First-principles data

Task: estimate the HISS+SOC result for BaCaHgBi2(1 1 0) surface (Cmc21) (slab thickness = 9.4 Å).
Answer: calculated minimum direct energy gap 0.788 eV

Task: estimate the HISS result for RbCl2(1 0 0) surface (I4/mmm) (slab thickness = 9.0 Å).
Answer: calculated minimum direct energy gap 4.219 eV

Task: estimate the HSEsol result for ordered Hg0.2Zn0.8S0.8Se0.2 (Imm2).
Answer: calculated minimum direct energy gap 2.030 eV

Task: estimate the GGA-PBEsol result for CuGaSTe(0 1 0) surface (Cc) (slab thickness = 8.0 Å).
Answer: calculated minimum direct energy gap 1.303 eV

Task: estimate the HSE06 result for the (010) surface of Mg2ZnO3 (Ama2) (4.0 Å film).
Answer: calculated minimum direct energy gap 3.649 eV

Task: estimate the r2SCAN+SOC result for SrInClBr2(0 1 0) surface (P21/m) (slab thickness = 9.4 Å).
Answer: calculated minimum direct energy gap 3.678 eV

Q: What does GGA-PBEsol give for Na2CdSiSe4 (I-4)?
A: The calculated minimum direct energy gap is 2.001 eV.

Q: What does HSE06 give for ordered TlCl0.6Br0.4 (C2/m)?
A: The calculated minimum direct energy gap is 3.167 eV.

Task: estimate the HSE03 result for Cs2GeBr6 (Fm-3m).
Answer: calculated minimum direct energy gap 1.950 eV

Q: What does HSE06 give for a (10-11) film of ZrGe2O6 (about 12 Å thick (on the ordered crystal's own axes), with Se for the outermost O)?
A: The calculated minimum direct energy gap is 3.563 eV.

Q: What does HSE06 give for KHI2 (I4/mcm)?
A: The calculated minimum direct energy gap is 4.699 eV.

Q: What does HISS give for the (100) surface of Tl2HgGeTe4 (I-42m) (4.2 Å film)?
A: The calculated minimum direct energy gap is 1.397 eV.

Q: What does HSE06 give for ordered Mg0.5Cd0.5Se (Cm)?
A: The calculated minimum direct energy gap is 2.420 eV.

Task: estimate the optB88-vdW result for GaAl2P3(10-10) surface (P31m) (slab thickness = 11.6 Å).
Answer: calculated minimum direct energy gap 1.933 eV

Task: estimate the SG4 result for CdZn2S2Te(11-20) surface (P3m1) (slab thickness = 6.1 Å).
Answer: calculated minimum direct energy gap 1.773 eV

Q: What does HISS give for LuAgTe2(1 0 0) surface (P-421m) (slab thickness = 3.4 Å)?
A: The calculated minimum direct energy gap is 2.048 eV.

Task: estimate the r²SCAN result for CsZnInP2(0 1 0) surface (C2/m) (slab thickness = 4.2 Å).
Answer: calculated minimum direct energy gap 1.688 eV

Task: estimate the HSE06 result for ordered Mg0.5Cd0.5O(0 0 1) surface (Pmmn) (slab thickness = 12.8 Å).
Answer: calculated minimum direct energy gap 2.032 eV

Task: estimate the HISS result for a 2D sheet of magnesium iodide (MgI2) (R-3m) (3L).
Answer: calculated minimum direct energy gap 5.430 eV

Task: estimate the r2SCAN+D3(BJ)-ATM result for Fr2HgF2Cl2(1 0 0) surface (I4/mmm) (slab thickness = 9.9 Å).
Answer: calculated minimum direct energy gap 3.287 eV

Q: What does rVV10 give for a 2D sheet of Sn2PtSe6 (P-31m) (2L)?
A: The calculated minimum direct energy gap is 1.018 eV.

Task: estimate the TASK result for a sheet of CaHI (P4/nmm) (3 layers) (remark: doubtful: the result may owe much to the strain of another method's geometry).
Answer: calculated minimum direct energy gap 4.987 eV

Task: estimate the HSE06 result for the (010) surface of Sr3SiCl2 (Immm) (13.2 Å film).
Answer: calculated minimum direct energy gap 0.675 eV

Measurements on HfO2 (monoclinic, P21/c) find a smallest direct gap of 5.61 eV (powder, 300 K, diffuse reflectance).
Q: What does WC give for antipolar orthorhombic hafnium oxide?
A: The calculated minimum direct energy gap is 4.334 eV.